First-principles data

CsNa$_2$NbSe$_4$ (I$\bar{4}$2m, no. 121) by PBEsol => Voigt–Reuss–Hill shear modulus 5.70 GPa, polycrystalline Young's modulus (Hill) 15.53 GPa, C$_{11}$ 37.82 GPa, C$_{12}$ 17.34 GPa, C$_{13}$ 10.68 GPa
TlRbLa2O4 (P-6m2) by optB88-vdW => Voigt–Reuss–Hill shear modulus 30.70 GPa, polycrystalline Young's modulus (Hill) 80.80 GPa, C$_{11}$ 149.3 GPa, C$_{12}$ 63.22 GPa, C$_{13}$ 36.90 GPa
W$_2$MoS$_4$Te$_2$ (Cm, no. 8) by PET-MAD-S 1.6+D3(BJ) (machine-learned potential) => Voigt–Reuss–Hill shear modulus 28.53 GPa, polycrystalline Young's modulus (Hill) 69.19 GPa, ν$_H$ 0.213
CoSi (P2$_1$3, no. 198), on the lattice of VSi by HSE06 => Voigt–Reuss–Hill shear modulus 59.20 GPa, polycrystalline Young's modulus (Hill) 117.6 GPa, C$_{11}$ 97.47 GPa, C$_{12}$ 9.31 GPa, C$_{44}$ 72.12 GPa, ν$_H$ -0.007 [measured: unstrained CoSi (P213): C11 = 354.3 GPa (single crystal, 6.5 K, sound velocities), C12 = 131.3 GPa (single crystal, 300 K), C44 = 118.5 GPa (single crystal, 6.5 K, sound velocities)]